DFT results

Mg<sub>4</sub>LiAg<sub>2</sub> in R-3m, #166 | r²SCAN | theoretical band gap: 0.00 eV
W<sub>4</sub>Nb<sub>3</sub>Mo in Cm, #8, +1.5% isotropic strain within the (001) plane | r²SCAN | theoretical band gap: 0.00 eV
SrPdZn<sub>2</sub>In in Imm2, #44 | HSE | theoretical band gap: 0.00 eV
PbCd<sub>4</sub>SeTe<sub>4</sub> in I4/mmm, #139, using the PbSn<sub>4</sub>SeTe<sub>4</sub> cell parameters | HSE | theoretical band gap: 0.00 eV
SnCd<sub>4</sub>Se<sub>4</sub>Te in R3m, #160 | rVV10 | theoretical band gap: 0.00 eV
rhombohedral indium monoselenide, under 1.5 GPa pressure | HSE06+D3(BJ) | theoretical band gap: 1.22 eV; vs experiment: InSe (γ, R3m) at ambient pressure: band gap 1.25 eV (single crystal, 298 K, PL peak energy, exfoliated multilayer flake about 20 nm thick, photoluminescence)
TlGaSSe in R3m, #160 | HISS | theoretical band gap: 1.09 eV
MgScCu<sub>4</sub> in F-43m, #216, uniaxial strain ∥ [111]: +1% | GGA-PBEsol | theoretical band gap: 0.00 eV
YSi<sub>2</sub>TaO<sub>8</sub> in I-4m2, #119 | GGA-PBEsol | theoretical band gap: 3.48 eV
BSe (boron monoselenide) in R-3m, #166, +0.8% isotropic strain within the (0001) plane | evGW0@r2SCAN | theoretical band gap: 2.92 eV
Sr<sub>2</sub>Y<sub>2</sub>AgAuSe<sub>2</sub>Te<sub>4</sub> in Amm2, #38 | r2SCAN+D3(BJ)-ATM | theoretical band gap: 1.20 eV
ordered Sc<sub>0.25</sub>Ga<sub>0.5</sub>Al<sub>0.25</sub>N in Cmmm, #65, +1% isotropic strain within the (010) plane | evGW0@r2SCAN | theoretical band gap: 1.45 eV
CaTl<sub>2</sub>I<sub>4</sub> in C2/m, #12, uniaxial strain ∥ [010]: -2.4% | HISS | theoretical band gap: 3.33 eV
1T-tantalum disulfide | vdW-DF-cx | theoretical band gap: 0.00 eV
BaRhInSn in R3m | r²SCAN | theoretical band gap: 0.00 eV
ordered HfSi<sub>0.5</sub>Ge<sub>0.5</sub>O<sub>4</sub> in I-4m2, #119 | HISS | theoretical band gap: 8.17 eV
CsAgCl<sub>2</sub> in R-3m, #166 | HSE | theoretical band gap: 5.11 eV; vs experiment: CsAgCl2 (Cmcm): optical gap 4.38 eV (powder, indirect, microcrystals grown with NaCl additive (Na/Ag = 0.5), Tauc plot)
ordered In<sub>0.2</sub>Al<sub>0.8</sub>P in Cm, #8 | HSE | theoretical band gap: 2.21 eV
Sr<sub>2</sub>IrGaN in P4/mmm, #123 | LDA | theoretical band gap: 0.00 eV
SrAuP in Cmc2<sub>1</sub>, #36 | HISS | theoretical band gap: 0.73 eV
K<sub>2</sub>S<sub>2</sub>O<sub>5</sub> in P2<sub>1</sub>/m, #11 | SCAN0 | theoretical band gap: 5.86 eV
GaAl<sub>3</sub>BAs<sub>5</sub> in R3m, #160 | PBE0 | theoretical band gap: 1.63 eV
Cs<sub>3</sub>Au<sub>2</sub>Br in Immm, #71, under 2 GPa pressure | HSE | theoretical band gap: 2.95 eV
ordered Ba<sub>0.5</sub>Sr<sub>0.5</sub>O<sub>2</sub> in Cmmm, #65, +0.5% isotropic strain within the (100) plane | PBEsol+D3 | theoretical band gap: 2.45 eV
YCuRh2C in P4/mmm | r²SCAN | theoretical band gap: 0.00 eV
AuSeCl in P-1, #2 | DD-RSH-CAM | theoretical band gap: 1.37 eV
CsRb<sub>3</sub>TeHI in Imm2, #44, under +3% shear between [100] and [010] | HSE | theoretical band gap: 2.85 eV
Hf<sub>2</sub>Mo<sub>2</sub>C<sub>3</sub>N in Pmmm, #47 | r2SCAN+SOC | theoretical band gap: 0.00 eV
NiV2O6 in C2/m | optB86b-vdW | theoretical band gap: 0.64 eV
Ca<sub>4</sub>Fe in Pm-3m, #221 | HSE | theoretical band gap: 0.00 eV
post-perovskite magnesium metagermanate, uniaxial strain ∥ [010]: +0.75% | r2SCAN50 | theoretical band gap: 8.31 eV; vs experiment: unstrained MgGeO3 (Pbca): optical gap 5.68 eV (polycrystal, 295 K, diffuse reflectance)
Au3VSe4 in P-43m, +1.5% biaxial strain in the (110) plane, other dimensions held | DSH | theoretical band gap: 1.50 eV